Computed values

Within LDA, ordered Cd0.5Zn0.5S0.5Se0.5 [P3m1] is found to have a m_h* (harmonic average over directions) of 0.260 m_0.
OsAl2 [I4/mmm] was studied in GW (G₀W₀@PBEsol), where its calculated minimum direct band gap equals 1.886 eV.
Within LDA, MgSiS3 [R-3] is found to have an electron effective mass m* of 0.47 m_0.
Within LDA (VWN), molybdenum phosphide [P-6m2] (+1.6% uniaxial deformation along [0001]) is found to have a bulk resistivity × MFP, basal plane of 12.57 10⁻¹⁶ Ω m² and a ρλ figure of merit for c-axis transport of 8.926 10⁻¹⁶ Ω m².
β-tin [I41/amd] (at 3 gigapascals) was studied in PBEsol, where its min. optical phonon freq. at Γ (imag. as negative) equals 47.11 cm⁻¹.
As measured, unstrained InN (P63mc) has a volume of 15.39 Å³/atom (diffraction). Within PBE, indium(III) nitride (ε_biax = +1.2% in the (0001) plane) is found to have an average volume per atom of 16.3 Å3/atom.
Within PBEsol, WMoC [I41md] is found to have an electronic DOS in a window of about ±0.2 eV centered on the Fermi energy of 0.399 states/eV per atom, a G_H of 190.8 GPa, an E_VRH of 476.8 GPa, a C11 of 712.4 GPa, a C12 of 110.3 GPa and a C13 of 176.3 GPa.
When BP (F-43m) is measured, the smallest direct gap is 4.25 eV (film, photo- and electroreflectance). Within r²SCAN, zinc-blende BP [F-43m] (+1.5% biaxial strain in the (110) plane) is found to have a calculated minimum direct band gap of 3.330 eV.
Within PBEsol, ordered Ti3Al0.5In0.5C [Fm-3m] is found to have a bulk modulus B of 162 GPa.
When HgS (F-43m) at ambient pressure is measured, the volume is 25.05 Å³/atom (diffraction). β-HgS [F-43m] (at 1 GPa) was studied in SevenNet-0 (machine-learned potential), where its average volume per atom equals 26.6 Å3/atom.
Measurements on LaIr2Si2 (I4/mmm) find a volume of 17.18 Å³/atom (diffraction). LaIr2Si2 [I4/mmm] was studied in PBE, where its average volume per atom equals 17.8 Å3/atom.
As measured, RhTe (P63/mmc) has a = 3.99 Å (NiAs type). Within PBEsol, NiAs-type rhodium monotelluride is found to have a mass density of 9.819 g cm⁻³, a ⟨d_NN⟩ of 2.705 Å, a length of lattice vector a of 4.008 Å, a c-axis lattice parameter of 5.604 Å and a mean bond length between the Rh site and its 6 nearest neighbours of 2.705 Å.
Within PET-OMAD-S (machine-learned potential), Al3AsSb2 [P3m1] is found to have an E_form of -0.19 eV/atom.
Within r²SCAN, zinc blende Si0.5Ge0.5 (ε_biax = -0.5% in the (001) plane) is found to have an average volume per atom of 21.2 Å3/atom.
Within LDA, K4ZnAs2 [R-3m] is found to have a calculated energy gap of 0.85 eV.
B1 lithium chloride (ε_biax = +2.4% in the (001) plane) was studied in PBEsol, where its min. optical phonon freq. at Γ (imag. as negative) equals 152.9 cm⁻¹.
Within r²SCAN, Hf2CN [R3m] is found to have an electronic DOS in a window of about ±0.2 eV centered on the Fermi energy of 0.301 states/eV per atom, an average v_F of 5.570 10⁵ m/s, a direction-averaged Drude plasma frequency of 4.264 eV, an ω_p (basal plane) of 4.154 eV, a bare c-axis plasma frequency ω_p,c of 4.476 eV and a directionally averaged resistivity–mean free path product of 16.40 10⁻¹⁶ Ω m².
Within LAK, TlBiTeSe [C2/m] (remark: doubtful: it includes the strain energy of another functional's geometry) is found to have an E_form of -0.32 eV/atom.
Within PBEsol, ordered In0.5Ga0.5N [P3m1] is found to have a min. optical phonon freq. at Γ (imag. as negative) of 104.4 cm⁻¹, an average lattice thermal conductivity at 300 K of 79.58 W/(m·K), a lattice thermal conductivity perpendicular to the c axis at 300 K of 85.77 W/(m·K), a c-axis κ_lat at 300 K of 67.21 W/(m·K) and an average κ_L at 300 K (isotopically pure) of 83.21 W/(m·K).
ordered Cd0.5Hg0.5Se [P-4m2] was studied in PBEsol, where its G_H equals 14.40 GPa, its E_VRH equals 39.54 GPa, its highest Γ-point phonon frequency of the simulation cell equals 182.3 cm⁻¹, its mixing enthalpy with respect to F-43m HgSe and F-43m CdSe equals 4.437 meV per atom, its Poisson's ratio (Hill) equals 0.373 and its polycrystalline longitudinal sound velocity equals 3.222 km s⁻¹.
TiTaMoAl5 [P4/mmm] was studied in r2SCAN+SOC, where its E_form equals -0.29 eV/atom.
Within GW (G₀W₀@PBE), half-Heusler ZrPdSn is found to have a calculated energy gap of 0.73 eV.
In the lab, InP (F-43m) shows a volume of 25.27 Å³/atom (diffraction). indium(III) phosphide was studied in PBEsol, where its average volume per atom equals 25.4 Å3/atom.
Within PET-OMAD-S (machine-learned potential), MgHg2S3 [I-4m2] is found to have a G_H of 15.51 GPa, an E_VRH of 42.68 GPa, a C11 of 84.99 GPa, a C12 of 37.83 GPa, a C13 of 51.54 GPa and a C33 of 64.33 GPa.